Compound & Space group & Case & experiment & Method & Remark & Result \\
\hline
In$_2$GaP$_2$As & Imm2, no. 44 & - & - & HSE06@PBE & - & calculated E$_g$ 1.20 eV \\
In$_8$Ga$_2$PNAs$_8$ & C2, no. 5 & - & - & LDA & doubtful: it includes the strain energy of another functional's geometry & ΔE$_{mix}$ vs. Imm2 In$_4$GaPAs$_4$ and Imm2 In$_4$GaNAs$_4$ -9.831 meV atom⁻¹ \\
GaAl$_2$P$_3$(010) surface & Imm2, no. 44 & thickness t = 17.4 Å & - & HSE06@PBE & - & calculated minimum vertical band gap 2.426 eV \\
TiNbSi$_2$(010) surface & Immm, no. 71 & thickness t = 8.9 Å & - & WC & doubtful: it includes the strain energy of another functional's geometry & E$_{surf}$ 1.47 J m⁻² \\
NaGeN & P63mc & (11-20) surface, 7.8 Å film & - & PBE & - & avg. NN distance r$_{NN}$ 2.086 angstrom; film thickness measured between the outermost atomic centers 7.638 angstrom; min. internuclear distance 1.833 angstrom \\
Zn$_2$SiO$_4$-II(110) surface & - & thickness t = 5.0 Å & bulk Zn2SiO4 (willemite, R-3): band gap 5.4 eV & PBE & - & calculated E$_g$ 2.81 eV \\
YAlO$_3$ & R-3c, no. 167 & - & YAlO3 (P63/mmc): volume 12.34 Å³/atom (diffraction) & SevenNet-l3i5 (machine-learned potential) & - & mean atomic volume 10.4 Å3/atom \\
FeBiI & Pmn2$_1$, no. 31 & - & - & PBEsol & doubtful & electronic DOS in a window of about ±0.2 eV centered on the Fermi energy 0.726 states/eV per atom \\
PbCaZrTiO$_6$ & I-4, no. 82 & - & - & PBEsol & - & calculated E$_g$ 2.53 eV \\
ZrPtGe$_2$(100) surface & Pmn2$_1$, no. 31 & thickness t = 4.1 Å & - & PBEsol & - & avg. NN distance r$_{NN}$ 2.628 angstrom; film thickness measured between the outermost atomic centers 2.906 angstrom; min. internuclear distance 2.594 angstrom \\
Pb$_3$Hf$_2$TiO$_9$ & P3m1, no. 156 & - & - & SevenNet-0 (machine-learned potential) & - & elastic stiffness coefficient c$_{11}$ 213.5 GPa; elastic stiffness coefficient c$_{12}$ 108.1 GPa; elastic stiffness coefficient c$_{13}$ 73.59 GPa; elastic stiffness coefficient c$_{33}$ 195.3 GPa; elastic stiffness coefficient c$_{44}$ -40.21 GPa; highest Γ-point phonon frequency of the simulation cell 778.6 cm-1 \\
TiTaSi$_4$(110) surface & C2/m, no. 12 & thickness t = 6.9 Å & - & PBE & - & E$_{surf}$ 1.76 J m⁻² \\
Sc3Al2N5 & R-3m & Ge substituting for Al, 1 in 8 & - & PBE & - & unit-cell parameter a 3.077 angstrom; lattice parameter c 37.83 angstrom; average bond length at the dopant site (6 nearest neighbors) 2.103 angstrom; per-atom volume change ΔV/V$_0$ 0.273 % \\
ordered YIn$_{0.5}$Ga$_{4.5}$N$_6$ & P1, no. 1 & - & - & PBE & - & formation enthalpy -0.48 eV atom⁻¹ \\
Ni2In3 & P-3m1 & (0001) surface, 5.3 Å film & - & LDA & doubtful: it includes the strain energy of another functional's geometry & E$_{surf}$ 1.28 J m⁻² \\
PtPdSi & F-43m & (110) surface, 4.1 Å film & - & PBEsol & - & electronic DOS in a window of about ±0.2 eV centered on the Fermi energy 0.428 states/eV per atom \\
TaAl$_3$ & - & slab model of the (100) surface, about 8 Å thick, with gallium in place of the outermost aluminum & - & PBEsol & - & work function Φ 4.32 eV \\
TiNiSi2 & Pmn21 & (100) surface, 3.8 Å film & - & LDA & - & E$_{surf}$ 1.85 J m⁻² \\
Al2SeS & P-6m2 & neutral Al-on-S antisite, 32-atom cell, from the pure elements & - & PBE+D3(BJ) & - & defect formation enthalpy ΔH$_f$ 4.77 eV \\
LiMgN(001) surface & Pnma, no. 62 & thickness t = 10.0 Å & - & HSE06@PBE & - & E$_{vac}$ − E$_{CBM}$ 2.36 eV \\
TiNi4As2 & P42/mnm & - & - & LAK & - & electronic DOS in a window of about ±0.4 eV centered on the Fermi energy 0.752 states/eV per atom \\
In6Se5S & Cm & sheet, 2 layers & - & PBE+D3(BJ) & - & hole effective mass (harmonic mean over directions) 2.223 m0 \\
Mo$_2$Fe(001) surface & Fmmm, no. 69 & thickness t = 12.9 Å & - & PET-OMat-S (machine-learned potential) & - & E$_{surf}$ 2.88 J m⁻² \\
Ti & - & slab model of the (0001) surface, about 12 Å thick, with niobium in place of the outermost titanium & - & PBE & - & calculated E$_g$ 0.00 eV \\